When BaMg2Bi2 in #164 is calculated with GGA-PBE (remark: without LO-TO splitting), the highest phonon wavenumber at q = 0 (without LO–TO splitting) is 220 cm-1. We ran PBE+D3(BJ) on tellurium-I (+3% biaxial strain in (0001), no Poisson relaxation) (remark: without LO-TO splitting) and found that its highest phonon wavenumber at q = 0 (without LO–TO splitting) is 126 cm-1. Measurements on unstrained Te (P3221) find a highest zone-centre phonon of 141 cm⁻¹ (Raman at room temperature). We ran PBE+D3(BJ) on gamma-In2S3 in P-3m1 (remark: without LO-TO splitting) and found that its highest phonon wavenumber at q = 0 (without LO–TO splitting) is 291 cm-1. In the lab, In2S3 (beta, I41/amd) shows a highest zone-centre phonon of 368 cm⁻¹ (300 K, Raman). We ran GGA-PBE on chalcopyrite silver indium disulfide in #122 (remark: without LO-TO splitting) and found that its highest phonon wavenumber at q = 0 (without LO–TO splitting) is 300 cm-1. When In6P4SbAs in #8 is calculated with r²SCAN (remark: without LO-TO splitting), the highest phonon wavenumber at q = 0 (without LO–TO splitting) is 327 cm-1. We ran GGA-PBE on RbBr in Fm-3m (on the lattice of KBr) (remark: without LO-TO splitting) and found that its highest phonon wavenumber at q = 0 (without LO–TO splitting) is 105 cm-1. In the lab, RbBr (Fm-3m) shows a highest zone-centre phonon of 88 cm⁻¹ (film, far-infrared transmission). When PbSnSSe in Pmm2 (+1.5% shear strain between [010] and [100]) is calculated with r²SCAN (remark: without LO-TO splitting), the highest phonon wavenumber at q = 0 (without LO–TO splitting) is 176 cm-1. We ran MACE-MPA-0 (machine-learned potential) on ScAlO3 (scandium orthoaluminate) in #8 (remark: without LO-TO splitting) and found that its highest phonon wavenumber at q = 0 (without LO–TO splitting) is 762 cm-1. When rock-salt lutetium monosulfide in #225 is calculated with PBE+D3(BJ) (remark: without LO-TO splitting), the highest phonon wavenumber at q = 0 (without LO–TO splitting) is 286 cm-1. We ran Stillinger-Weber (force field) on Cd5ZnS3Se3 in #156 (remark: without LO-TO splitting) and found that its highest phonon wavenumber at q = 0 (without LO–TO splitting) is 418 cm-1. When In2GaAs3 in #119 is calculated with PET-OMat-S (machine-learned potential) (remark: without LO-TO splitting), the highest phonon wavenumber at q = 0 (without LO–TO splitting) is 229 cm-1. We ran Stillinger-Weber (force field) on a sheet of MoTe2 (molybdenum(IV) telluride) (in-plane strain: +0.5%, biaxial) (remark: without LO-TO splitting) and found that its highest phonon wavenumber at q = 0 (without LO–TO splitting) is 331 cm-1. We ran PET-OMat-S (machine-learned potential) on Sn2CdSeTe2 in #11 (remark: without LO-TO splitting) and found that its highest phonon wavenumber at q = 0 (without LO–TO splitting) is 138 cm-1. When CoVSi4 in #166 is calculated with PET-OMat-S (machine-learned potential) (remark: without LO-TO splitting), the highest phonon wavenumber at q = 0 (without LO–TO splitting) is 400 cm-1. When CoNiSi in F-43m is calculated with GGA-PBE (remark: without LO-TO splitting), the highest phonon wavenumber at q = 0 (without LO–TO splitting) is 319 cm-1. We ran PET-OMAD-S (machine-learned potential) on wurtzite ZnS in P63mc (+2.4% uniaxial strain along [11-20], other dimensions held) (remark: without LO-TO splitting) and found that its highest phonon wavenumber at q = 0 (without LO–TO splitting) is 329 cm-1. Experiment gives unstrained ZnS (F-43m) a highest zone-centre phonon of 276.9 cm⁻¹ (inelastic neutron scattering at room temperature). When TiWTe8 in P422 is calculated with optB88-vdW (remark: without LO-TO splitting), the highest phonon wavenumber at q = 0 (without LO–TO splitting) is 215 cm-1. When HfB (hafnium monoboride) in #225 (at the lattice parameters of HfC) is calculated with r²SCAN (remark: without LO-TO splitting), the highest phonon wavenumber at q = 0 (without LO–TO splitting) is 543 cm-1. When CoNiSi2 in #123 (-2.4% (100) biaxial strain) is calculated with PET-OMat-S (machine-learned potential) (remark: without LO-TO splitting), the highest phonon wavenumber at q = 0 (without LO–TO splitting) is 379 cm-1. When Fe2CoPd in #47 is calculated with SevenNet-0 (machine-learned potential) (remark: doubtful: it relaxed to a cell whose proportions differ from the given one's by over 8%; without LO-TO splitting), the highest phonon wavenumber at q = 0 (without LO–TO splitting) is 283 cm-1. We ran LDA on rhombohedral LaAlO3 in R-3c (+2.4% uniaxial strain along [1-100], other dimensions held) (remark: without LO-TO splitting) and found that its highest phonon wavenumber at q = 0 (without LO–TO splitting) is 747 cm-1. We ran PET-OMAD-S (machine-learned potential) on Al2B2N3Sb in Amm2 (remark: without LO-TO splitting) and found that its highest phonon wavenumber at q = 0 (without LO–TO splitting) is 1345 cm-1. When SrCaHf2O6 in #123 is calculated with GGA-PBE (remark: without LO-TO splitting), the highest phonon wavenumber at q = 0 (without LO–TO splitting) is 798 cm-1. When a sheet of WSe2 (tungsten(IV) selenide) is calculated with GFN1-xTB (tight binding) (remark: without LO-TO splitting), the highest phonon wavenumber at q = 0 (without LO–TO splitting) is 310 cm-1. We ran PET-OMat-S (machine-learned potential) on hexagonal close-packed osmium (+1.5% (0001) biaxial strain) (remark: without LO-TO splitting) and found that its highest phonon wavenumber at q = 0 (without LO–TO splitting) is 203 cm-1. We ran GGA-PBEsol on InGaPAs in P3m1 (at 2 GPa) (remark: without LO-TO splitting) and found that its highest phonon wavenumber at q = 0 (without LO–TO splitting) is 327 cm-1. We ran GGA-PBEsol on InGaAl2Sb4 in #25 (at 2 GPa) (remark: without LO-TO splitting) and found that its highest phonon wavenumber at q = 0 (without LO–TO splitting) is 328 cm-1. When Hf3MoN2 in Imm2 is calculated with MACE-MPA-0 (machine-learned potential) (remark: without LO-TO splitting), the highest phonon wavenumber at q = 0 (without LO–TO splitting) is 527 cm-1. We ran MACE-MPA-0 (machine-learned potential) on MgSiAs2 in R-3m (+3% biaxial strain in the (0001) plane, other dimensions held) (remark: without LO-TO splitting) and found that its highest phonon wavenumber at q = 0 (without LO–TO splitting) is 263 cm-1. We ran PET-OMAD-S (machine-learned potential) on TaTiN in P31m (remark: without LO-TO splitting) and found that its highest phonon wavenumber at q = 0 (without LO–TO splitting) is 596 cm-1. We ran SevenNet-0 (machine-learned potential) on a sheet of BO2N (in-plane uniaxial ε = -1%, ⊥ shortest lattice translation) (remark: without LO-TO splitting) and found that its highest phonon wavenumber at q = 0 (without LO–TO splitting) is 1049 cm-1. When SiGe in #164 is calculated with PET-OMAD-S (machine-learned potential) (remark: without LO-TO splitting), the highest phonon wavenumber at q = 0 (without LO–TO splitting) is 477 cm-1. In the lab, Si0.5Ge0.5 (diamond-type random alloy, Fd-3m) shows a highest zone-centre phonon of 490 cm⁻¹ (film, 300 K, Raman scattering).